Simulation summary

According to PBE+D3, filled skutterudite LaFe4Sb12 has a bulk modulus K of 98 GPa. Experiment gives LaFe4Sb12 (Im-3) a bulk modulus of 88.9 GPa (polycrystal, experimental value quoted from Recknagel et al.).
At the LDA level, hexagonal Sc5Si3 (P63/mcm, No. 193) shows a formation enthalpy of -0.8 eV atom⁻¹. As measured, it has a formation enthalpy of -719.1 kJ/mol (solute-solvent drop calorimetry at 1473 K).
At the HSEsol level, tetragonal BeSO4 (anhydrous beryllium sulfate) (I-4, No. 82) shows a computed band gap of 9.2 eV.
At the B3LYP level, strontianite (SrCO3) (Pnma) shows a computed lowest direct bandgap of 6.73 eV.
According to r2SCAN+D4, post-perovskite calcium iridate has an isotropic shear modulus of 84.0 GPa, a Young's modulus of a randomly oriented polycrystal of 219 GPa, an isotropic transverse contraction ratio of 0.301, an elastic constant C11 of 423 GPa, an elastic constant C12 of 105 GPa and an elastic constant C13 of 80.0 GPa.
According to BEEF-vdW, monoclinic nickel tungsten oxide has a spin magnetic moment of Ni of 1.55 Bohr magnetons. Experiment gives it an ordered moment of 2.25 μB (for Ni, by neutron diffraction, on a single crystal).
At the r2SCAN-L level, cubic Au2HfAl (Fm-3m, No. 225) shows a formation enthalpy of -0.4 eV atom⁻¹.
According to MS2, zinc-blende aluminum monophosphide has a transverse optical phonon frequency at the Γ point of 452 1/cm. In the lab, it shows a zone-centre TO phonon of 54.5 meV (zincblende).
At the optB88-vdW level, zinc-blende CdSe (F-43m) shows an elastic constant C33 of 57.5 GPa, an elastic constant C44 of 20.2 GPa and an elastic constant C66 of 20.2 GPa.
At the r2SCAN with independent particles and HSE06's gap, at long wavelengths level, scheelite-type BaMoO4 (I41/a) (on the r2SCAN structure) shows a refractive index (RI) of 1.94 and a n_max − n_min of 0.0297.
At the r2SCAN level, dolomite (calcium magnesium dicarbonate) shows a bulk modulus K of 101 GPa. When it is measured, the bulk modulus is 94.3 GPa (dolomite, 298 K).
At the vdW-DF2 level, jalpaite (Ag3CuS2) shows a mean atomic volume of 23 Å³/atom. As measured, it has a volume of 18.41 Å³/atom (diffraction).
According to rVV10, Cr3Si (Pm-3n) has a formation enthalpy of -0.3 eV atom⁻¹. Measurements on Cr3Si (Pm-3n) find a formation enthalpy of -138 kJ/mol (298 K).
According to r2SCAN+rVV10 with independent particles and r2SCAN+rVV10's gap, NaCl-type lithium iodide (structure from r2SCAN with the rVV10 vdW correction) has an optical dielectric constant of 4.19. In experiments on it, the electronic permittivity is 3.8 (tabulated).
According to revPBE, 1T-platinum disulphide (remark: it relaxed far from the starting structure; without LO-TO splitting) has a highest Γ-point phonon frequency of 320 1/cm. As measured, PtS2 (P-3m1) has a highest zone-centre phonon of 343 cm⁻¹ (film, Raman).
According to r2SCAN+U+rVV10, with HSE06's ε∞, Sr2CuO2Br2 (I4/mmm) has an εs of 9.
At the B3LYP level, triclinic Ag6Mo10O33 (P-1, No. 2) (remark: it relaxed far from the starting structure) shows a mean atomic volume of 15 Å³/atom. When it is measured, the volume is 13.71 Å³/atom (diffraction).
At the HSE06 level, 3R-zirconium(II) chloride shows a computed band gap of 1.5 eV.
At the HSE06+D3 level, alpha-SnS (Pnma) shows a mean atomic volume of 23 Å³/atom. Experimentally, SnS (Pnma) has a volume of 24.31 Å³/atom (diffraction).
According to PBE, cubic EuOs4Sb12 (Im-3, No. 204) has a longitudinal sound velocity of 4.12 km/s, a transverse acoustic velocity of 2.23 km/s and a Debye temp. of 252 K. In the lab, it shows a Debye temperature of 304 K (filled skutterudite, single crystal, calorimetric, fitted together with an Einstein mode).
According to rev-vdW-DF2, ferroelectric tin hexathiohypodiphosphate has a formation enthalpy of -0.4 eV atom⁻¹.
At the revPBE level, orthorhombic BaHo2ZnO5 (Pnma, No. 62) shows a lattice parameter a of 12.455 angstrom, a unit-cell parameter b of 5.765 angstrom and a unit-cell parameter c of 7.171 angstrom. Experiment gives BaHo2ZnO5 (Pnma) a = 7.071, b = 12.342, c = 5.712 Å (orthorhombic green phase (BaY2CuO5 type), (Pbnm setting, x-ray powder Rietveld refinement, on the paper's own axes).
According to RPBE, orthorhombic BaSn2S5 (Pccn, No. 56) has a lattice parameter a of 6.812 angstrom, a unit-cell parameter b of 10.980 angstrom and a unit-cell parameter c of 12.290 angstrom. Measurements on BaSn2S5 (Pccn) find a = 6.674, b = 10.607, c = 11.394 Å (293 K, diffraction, on the paper's own axes).
At the rVV10 level, monoclinic Cu6Sn5 (C2/c, No. 15) shows an isotropic shear modulus of 31.9 GPa, a Young's modulus of a randomly oriented polycrystal of 83.9 GPa, an isotropic transverse contraction ratio of 0.315, an elastic constant C11 of 127 GPa, an elastic constant C12 of 54.0 GPa and an elastic constant C13 of 51.2 GPa. In experiments on it, the shear modulus is 32.68 GPa (293 K, from Young's modulus and Poisson's ratio measured in compression), the Young's modulus is 112.3 GPa (η, monoclinic) and the Poisson's ratio is 0.31 (ultrasonic pulse-echo).
According to r2SCAN, corrected for spin-orbit coupling, monoclinic CsBiGeS4 (P21/c, No. 14) has a formation enthalpy of -0.7 eV atom⁻¹.
At the r2SCAN+D3 level, CaC2-type barium dioxide shows a lattice parameter a of 3.797 angstrom and a unit-cell parameter c of 6.828 angstrom. When it is measured, a = 3.78 Å (diffraction).
At the r2SCAN+rVV10 level, rhombohedral NiCO3 (nickelous carbonate) (R-3c, No. 167) shows a cohesive energy of 5.69 eV atom⁻¹.
According to LDA, tetragonal Sr2CuO2Cl2 (SCOC) (I4/mmm, No. 139) has a lattice parameter a of 3.876 angstrom and a unit-cell parameter c of 15.252 angstrom. Experiment gives it a = 3.975, c = 15.618 Å (diffraction).
According to HSE06+D3, 211 MAX phase vanadium aluminium carbide has an elastic constant C33 of 387 GPa, an elastic constant C44 of 184 GPa and an elastic constant C66 of 137 GPa.
According to r2SCAN-L, TlHgCl3 (Pnma) has a formation enthalpy of -1.0 eV atom⁻¹.
At the HSEsol level, triclinic Pb2V2O5(SeO3)2 (P-1, No. 2) shows a formation enthalpy of -1.6 eV atom⁻¹.
According to HSE06, monoclinic CaTe2O5 (P21/c, No. 14) has a formation enthalpy of -1.6 eV atom⁻¹.